Simulation summary

compound	space group	system	method	remark	ionisation energy [eV]	measured
Sn2SSe3	P21/m	sheet, 2 layers	r2SCAN	-	6.3	-
(100)-oriented TaNO surface	C2/m	t_film = 12.4 Å	HSE06@PBE	-	7.7	-
WSeTe	P63mc	2D slab, 2L	LDA	doubtful	4.3	-
(0001)-oriented hexagonal GdH3O3 surface	-	t_film = 9.1 Å	PBE	-	5.3	-
(110)-oriented chalcopyrite CuInSe2 surface	I-42d	t_film = 4.2 Å	PBE	-	5.3	CuInSe2 (I-42d): ionisation energy = 5.65 eV (single crystal, (011) face, photoelectron spectroscopy)
wurtzite AlAs	P63mc	(11-20) surface, 8.0 Å film	PBE	-	5.4	AlAs (F-43m): ionisation energy = 6 eV
NbN	I41md	(110) surface, 7.2 Å film	HSE06@PBE	-	2.8	-
(10-10)-oriented 6H-ZnS surface	-	t_film = 4.4 Å	HSE06@PBE	-	5.7	ZnS (phase not stated): ionisation energy = 7.5 eV
stishovite (SiO2)	P42/mnm	(101) surface, 4.5 Å film	rVV10	-	7.7	SiO2 (amorphous): ionisation energy = 9.4 eV
zinc-blende InSb	F-43m	(110) surface, 7.0 Å film	PBE	-	4.6	ionisation energy = 4.84 eV (single crystal, (110) face, 1x1 surface)
2H-CdI2	-	2D slab, number of layers: 1	MS2	-	6.5	-
(11-20)-oriented Ga3PAsSb surface	P3m1	t_film = 6.2 Å	PBEsol	-	4.9	-
(110)-oriented zinc-blende ZnSe surface	-	t_film = 8.0 Å	PBEsol	-	5.7	ionisation energy = 6.82 eV ((110) face, photothreshold)
InBi	-	film with its surfaces parallel to the (110) planes, approximately 10 Å thick, with P on the outermost Bi sites	PBE	-	4.7	-
(010)-oriented In3P2Sb surface	Imm2	t_film = 6.4 Å	r2SCAN	-	4.7	-
(110)-oriented TiRuTe surface	F-43m	t_film = 6.4 Å	WC	-	4.0	-
Mg2Si	-	film with its surfaces parallel to the (111) planes, approximately 15 Å thick, with Be on the outermost Mg sites	LDA	-	4.9	-
(11-20)-oriented Ga3As2Sb surface	P3m1	t_film = 8.3 Å	PBEsol	-	4.8	-
(010)-oriented In2Al2N3P surface	Cm	t_film = 7.0 Å	RPBE+D3	-	5.3	-
SrCa2F6	-	film with its surfaces parallel to the (110) planes, roughly 10 Å in thickness, a {111} face of the cubic parent, outermost fluorine substituted with bromine	PBE0@PBE	-	8.8	-
(11-20)-oriented AgInTe2 surface	R3m	t_film = 9.3 Å	LDA	-	5.1	-
SnPtS4	P2/m	sheet, 2 layers	PBE+D3(BJ)	-	6.1	-
(11-20)-oriented CaHCl surface	P63/mmc	t_film = 3.8 Å	HSE06@PBE	-	6.4	-
Ga4AlP4As	Imm2	(100) surface, 3.9 Å film	PBEsol	-	5.5	-
(11-20)-oriented alpha-LiAlO2 surface	-	t_film = 8.5 Å	r2SCAN	-	6.2	-
Bi2Te2S	-	2D slab	PBEsol	-	5.4	-
(100)-oriented In3P2As surface	Imm2	t_film = 6.3 Å	PBE	-	5.0	-
Sr2GaSbO6	I4/m	(100) surface, 11.0 Å film	r2SCAN	-	6.2	-
In2SeS	P-3m1	2D slab, 2L	PBE+D3(BJ)	-	5.8	-
PbBi2Te4	-	2D slab	PBE	-	5.4	-
(100)-oriented GeSi3 surface	Pmn21	7.8 Å slab, dangling bonds saturated with H	LDA	-	4.6	-
(100)-oriented InAl2AsSb2 surface	I-4m2	t_film = 8.6 Å	HSE06@PBE	-	5.0	-